Calculated properties

Calculations on ordered Hf<sub>0.5</sub>Ti<sub>0.5</sub>O<sub>2</sub> in R-3m with DFT (r2SCAN) yield a volume of 10 Å³ per atom.

With DFT-PBEsol, we obtain for Ba<sub>2</sub>ZrPbO<sub>6</sub> in P4/mmm a volume of 15 Å³ per atom.

With MACE-MPA-0 (machine-learned potential), we obtain for ordered Hf<sub>0.5</sub>Zr<sub>0.5</sub>O<sub>2</sub> in Pc a volume of 12 Å³ per atom.

With DFT-PBEsol, we obtain for orthorhombic nickel monogermanide in Pnma a volume of 13 Å³ per atom. When NiGe (Pnma) is measured, the volume is 13.40 Å³/atom (diffraction).

Calculations on L21 MnFe<sub>2</sub>Si with DFT-PBEsol yield a volume of 11 Å³ per atom. When it is measured, the volume is 10.92 Å³/atom (diffraction).

With DFT (LDA), we obtain for Hf3AlC in Pm-3m a volume of 17 Å³ per atom.

Calculations on MgCdZnO3 in P-3m1 (+1% biaxial strain in the (11-20) plane) with SevenNet-l3i5 (machine-learned potential) yield a volume of 11 Å³ per atom.

With DFT-PBEsol, we obtain for YbSnWO6 in P4mm (at 3 GPa) a volume of 13 Å³ per atom.